First-principles data

Compound & Space group & Case & measured & Method & Result \\
\hline
H$_6$ScZr & Pm$\bar{3}$ & spin-orbit: if heavy & - & r2SCAN with the coupling to phonons & r2SCAN electronic specific heat coefficient γ, including any spin-orbit correction 5.99 mJ/(mol K²) \\
NiO2 & Fd-3m & (311) surface, no spin & - & r2SCAN & surface energy 1.75 J/m^2 \\
Mn$_3$NbO$_8$ & P1 & - & - & HSE06 & calculated band-gap energy 2.17 eV \\
B$_4$MgN$_4$Ti$_5$ & R$\bar{3}$m & spin-orbit: if heavy & - & r2SCAN & ρ$_{ph}$(300 K) along the best-conducting direction (r2SCAN, SOC-corrected where applicable) 53.82 μΩ-cm; maximum-to-minimum directional resistivity ratio from r2SCAN with any spin-orbit coupling correction 1.86; electron-phonon resistivity at 77 K in the Ziman approximation 4.11 μΩ-cm; relative increase in electron-phonon resistivity with temperature at 300 K in r²SCAN (spin-orbit correction included, if any) 0.457 % per K; r2SCAN Drude scattering time τ of electrons at 300 K, including any SOC correction 7.4 fs; plasma frequency (r2SCAN, with any SOC correction) 3.22 eV \\
GeO$_{13}$Pb$_2$Ta$_4$ & P2$_1$ & - & - & G0W0 with spin-orbit coupling & calculated band-gap energy 3.87 eV \\
SnTaS2 & P-6m2 & - & - & r2SCAN & G-modulus 33 GPa; E 87 GPa \\
andalusite (Al$_2$O$_5$Si) & - & temperature: 300 & thermal conductivity = 7.58 W/(m K) (andalusite, 293 K) & Boltzmann equation in the hybrid HSE06 & direction-averaged lattice thermal conductivity κ$_{lat}$ at 300 K from the HSE06 phonon BTE 10.03 W m⁻¹ K⁻¹; lowest principal lattice thermal conductivity κ$_{lat}$ at T = 300 K with the HSE06 hybrid functional 6.70 W m⁻¹ K⁻¹; lattice thermal conductivity anisotropy ratio κ$_{max}$/κ$_{min}$ at 300 K (BTE, HSE06) 1.93; average phonon broadening relative to mode frequency at 300 K from the BTE with the HSE06 hybrid functional 2.23 %; ratio of coherences' conductivity κ$_C$ to total lattice thermal conductivity at 300 K (Boltzmann equation, HSE06) 8.66 % \\
wurtzite SeZn & P6$_3$mc & - & volume = 22.39 Å³/atom (diffraction) & r2SCAN+rVV10 & cell volume per atom 22.5 Å3/atom \\
Nb$_3$O$_8$V$_3$ & P2/m & - & - & r2SCAN+U & D$_{calc}$ 5.93 g/cc; formation energy with respect to competing phases 58 meV per atom \\
Li3NiIr5Zn & Cm & - & - & r2SCAN & formation enthalpy -0.19 eV per atom \\
B$_2$BeS$_4$ & I$\bar{4}$ & - & - & HSEsol & cell volume per atom 13.7 Å3/atom \\
(0001) Al$_3$Au$_2$ surface & P$\bar{3}$m1 & - & - & r2SCAN+rVV10 & surface energy 1.07 J/m^2 \\
SbOF2 & P-1 & - & - & HSE06+D3 & magnetic moment per atom 0.00 μB per atom \\
BeMgTe$_2$ & I$\bar{4}$2d & - & - & r2SCAN & formation enthalpy -0.72 eV per atom \\
Sb$_2$Sc$_3$Te & Cmcm & spin-orbit: if heavy & - & the Boltzmann equation for a metal (r2SCAN, scaled by Ziman's formula, with PBEsol's spin-orbit correction) & Ziman resistivity ρ$_e$-ph at T = 77 K (r²SCAN plus SOC correction, if any) 2.71 μΩ-cm \\
FeNbO$_4$ & Pmmn & - & - & r2SCAN+U & D$_{calc}$ 5.28 g/cc; formation energy with respect to competing phases 28 meV per atom \\
LiS$_2$V & P6$_3$/mmc & - & - & PBEsol+U, on the structure from r2SCAN+rVV10, of the electrons alone, at long wavelengths & index of refraction 4.184; n$_{max}$ − n$_{min}$ 1.997 \\
NiAs-type NiSe & - & - & - & Boltzmann equation in r2SCAN & off-diagonal fraction κ$_{OD}$/κ$_L$ at 300 K (BTE, r2SCAN) 2.74 %; mean ratio of phonon line width to phonon frequency at 300 K (DFT-BTE, r2SCAN) 1.93 % \\
Na4Ag2O & I4/mmm & - & - & r2SCAN & G-modulus 19 GPa; E 48 GPa \\
GdNdO$_3$ & Pna2$_1$ & - & - & r2SCAN & G-modulus 58 GPa; E 153 GPa \\
IrLaNdO$_6$Rh & P2$_1$ & - & - & r2SCAN & cell volume per atom 12.5 Å3/atom \\
H$_2$PPd$_6$ & Cmcm & - & - & r2SCAN & magnetic moment per atom 0.00 μB per atom \\
La$_4$Ni$_3$O$_{10}$ & I4/mmm & - & La4Ni3O10 (Fmmm): density = 7.16 g/cm³ (powder, 298 K, from literature cell parameters, X-ray density) & r2SCAN & D$_{calc}$ 7.23 g/cc; formation energy with respect to competing phases 10 meV per atom; cohesive energy E$_c$ 6.10 eV per atom; electronic density of states at the Fermi level N(E$_F$) 0.09 per eV per atom \\
ClHfK$_2$Te$_2$ & P6$_3$/mmc & - & - & r2SCAN+rVV10 & formation enthalpy -1.44 eV per atom \\